First-principles data

1. wurtzite HgS, (10-10)-oriented surface, 14.4 Å slab: r2SCAN meta-GGA mean NN distance 2.517 angstrom, slab thickness between the outermost nuclei 12.57 angstrom, separation of the closest pair of atoms 2.437 angstrom
2. Ga2Al2AsP3 (Pm): r²SCAN+D3(BJ) (remark: doubtful: it includes the strain energy of another functional's geometry) mixing enthalpy with respect to Pmc21 GaAlAs2 and Pmc21 GaAlP2 3.976 meV atom⁻¹
3. MgO, (001) slab, roughly 10 Å in thickness, outermost Mg sites occupied by Cu: DFT (PBEsol) workfunction 5.41 eV
4. VCoB2 (I-4m2), (100)-oriented surface, 4.4 Å slab: DFT (PBEsol) computed Eg 0.00 eV
5. anatase (TiO2), (110)-oriented surface, 6.7 Å slab: DFT-LDA electron affinity (EA) 4.59 eV [experiment: TiO2 (anatase, I41/amd): electron affinity = 4.1 eV (conduction band minimum relative to vacuum)]
6. WMoSeTe3 (Cm): rev-vdW-DF2 a 28.28 angstrom, length of lattice vector b 3.476 angstrom, unit cell dimension c 6.023 angstrom
7. MgZn3Ge2Si2N8 (P1): PET-MAD-S 1.6+D3(BJ) (machine-learned potential) K0 188 GPa
8. CsKSnCl6 (F-43m), (110)-oriented surface, 3.7 Å slab: PBE+D3(BJ) ionization energy 7.07 eV
9. ordered PtGe0.25Si0.75 (Pm), arsenic substitutional on silicon (As_Si) (site 2 of 3), substitution level 1/12: DFT-LDA electronic DOS in a window of about ±0.4 eV centered on the Fermi energy 0.283 states/eV per atom
10. Hf4SeS3Te4, nanosheet: WC (remark: doubtful: it includes the strain energy of another functional's geometry) mixing enthalpy ΔH_mix with respect to HfSeTe and HfSTe in the same 2D structure -0.281 meV atom⁻¹
11. TeS3 (Im-3m), (111)-oriented surface, 9.6 Å slab: DFT (PBE) ionization energy 5.56 eV
12. CoNiSi2 (Pmn21), (010)-oriented surface, 10.3 Å slab: DFT-LDA mean NN distance 2.241 angstrom, slab thickness between the outermost nuclei 9.374 angstrom, separation of the closest pair of atoms 2.235 angstrom
13. In4Al4S3Se5 (Pm): DFT-LDA harmonic mean of the directional hole effective masses 0.283 m0
14. ScAlO3 (C2/m): DFT (PBE) average volume per atom 10.6 Å^3/atom [experiment: ScAlO3 (Pnma): volume = 9.30 Å³/atom (293 K, diffraction)]
15. Ti3Sb (Pm-3n): DFT (PBE) electronic DOS in a window of about ±0.4 eV centered on the Fermi energy 1.524 states/eV per atom
16. ordered WSe1.25Te0.75 (Pm), tantalum substitutional on tungsten (Ta_W) (site 2 of 4), substitution level 1/8: DFT (PBE) (remark: doubtful: it includes the strain energy of another functional's geometry) substitution energy E_sub -0.83 eV